[DFT-HSE06] double perovskite Cs2AgSbCl6: volume = 31.4 Å³ per atom; vs experimental value: volume 30.32 Å³/atom (213 K, diffraction)
[DFT-HSE06] CaMg3Te4 in P-43m, #215: calculated E_gap = 3.19 eV
[DFT-r2SCAN] SrAgGe in P63/mmc: largest site-resolved magnetic moment = 0.13 μB, magnetisation μ_0M = 0.07 T, magnitude of the spin polarisation P at the Fermi energy = 54 %, energy gain of the FM state over the most stable alternative spin configuration = 13.2 meV per magnetic atom
[DFT-PBE] Sr2AlTaO6 in R-3: density = 6.57 g/cm^3, energy relative to competing phases = -26 meV per atom, E_coh = 6.41 eV per atom
[DFT-PBE] Ba3SiS5 in I4/mcm, #140: net magnetic moment μ = 0.00 μB/atom
[r2SCANh] NaAs3O4Cl2 in P1, #1: formation energy from the elements = -1.31 eV per atom
[DFT-r2SCAN] Fe8Sb in R-3, #148: E_AFM − E_FM at the same geometry = 266.3 meV per magnetic atom, change in E_AFM − E_FM per 1% volume expansion = 0.95 meV per magnetic atom, relative volume excess of the ferromagnetic state over the antiparallel spin state = 0.69 %, FM/AFM ratio of local magnetic moment magnitudes = 1.07
[r2SCAN+U] K2V4O9 in P-1, #2: calculated E_gap = 2.23 eV
[DFT-r2SCAN] KTlAlF5 in P-6m2: density = 4.44 g/cm^3, E_coh = 4.53 eV per atom
[r2SCAN+U] orthorhombic FeGaO3 in Pna21, #33: volume = 10.5 Å³ per atom
[DFT-r2SCAN] Gd2Rh4CdPb in P4/mmm, #123: G = 41 GPa, elastic modulus (E) = 112 GPa
[r2SCAN+U+rVV10] CsCoCl4 in P21/c, #14: formation energy from the elements = -1.24 eV per atom
[DFT-r2SCAN] KCuTiSe3 in Cmc21: density = 4.53 g/cm^3, energy relative to competing phases = -36 meV per atom, E_coh = 3.98 eV per atom
[DFT-r2SCAN] Ca2VSbO6 in P21, #4, treated as non-magnetic: G = 19 GPa, elastic modulus (E) = 51 GPa
[r2SCAN+D4] Li3MoCl6 in Cm, #8: largest site-resolved magnetic moment = 1.79 μB, magnetisation μ_0M = 0.00 T
[DFT-r2SCAN] Sr2(SeO3)(SeO4) in P21, #4: density = 4.38 g/cm^3, energy relative to competing phases = 17 meV per atom, E_coh = 4.52 eV per atom